Simulation summary

Crystal & Symmetry & System & Theory & Remark & Result & experiment \\
\hline
tetragonal Sr₃V₂O₆ & I4/mmm, No. 139 & - & BEEF-vdW & - & N(E) within ~0.4 eV of E_F 0.454 states/eV per atom; spin polarization ratio near the Fermi energy 75.46 %; maximum spin magnetic moment on a single atom 1.567 μB & - \\
trigonal Rb₂YScS₄ & P3̄m1, No. 164 & - & MS-PBEl & - & volume per atom 26.7 Å^3/atom & - \\
rhombohedral CuAlSn₂O₆ & R3, No. 146 & pressure: 16 GPa & rigid-ion Morse (force field) & without LO-TO splitting & ω_max(Γ) 896 1/cm & - \\
tetragonal MgMoO₄ (magnesium molybdate) & I4₁/amd, No. 141 & - & MACE-MPA-0 (machine-learned potential) & doubtful: it includes the strain energy of another functional's geometry & ΔE relative to Cmcm 80.84 meV/atom & - \\
orthorhombic La₂PtZn & Amm2, No. 38 & - & GGA-PBEsol & - & resistivity ρ at 300 K 94.4 μΩ·cm & - \\
monoclinic SnPb₂ZnSeTe₃ & Pm, No. 6 & - & PET-MAD-S 1.6 (machine-learned potential) & - & polycrystalline shear wave velocity 1.402 km/s; θ_D from elastic constants 145.3 K & - \\
triclinic SrAuF₅ & P1̄, No. 2 & - & HSE & - & frequency of the lowest Γ-point optical mode (negative values denote imaginary frequencies) 60.70 1/cm & - \\
Pt6InGe & P4/mmm & - & r²SCAN & - & volume per atom 15.7 Å^3/atom & - \\
Ta2WCN2 & Amm2 & - & r²SCAN & - & length of lattice vector a 2.865 Å; b-axis length 2.935 Å; cell parameter along the c axis 15.22 Å; ρ 15.20 g cm⁻³; average nearest-neighbor distance 2.214 Å & - \\
rhombohedral Ba₂LaRuO₆ & R3̄, No. 148 & -1.5% biaxial strain parallel to (0001) & GGA-PBEsol & not the ground state & volume per atom 15.2 Å^3/atom & unstrained Ba2LaRuO6 (P-1): volume 15.59 Å³/atom (diffraction) \\
rhombohedral In₄Al₃As₂Sb₅ & R3m, No. 160 & - & PET-OMat-S (machine-learned potential) & without LO-TO splitting & ω_max(Γ) 335 1/cm & - \\
rhombohedral SnZrCl₆ & R3̄, No. 148 & uniaxial strain ε = -0.8% along [0001] & HSE & - & length of lattice vector a 6.691 Å; cell parameter along the c axis 18.08 Å; ρ 3.004 g cm⁻³; average nearest-neighbor distance 2.520 Å; shortest Zr–X distance (X in the first shell) 2.472 Å; maximum first-shell Zr–neighbour separation r_max 2.472 Å & - \\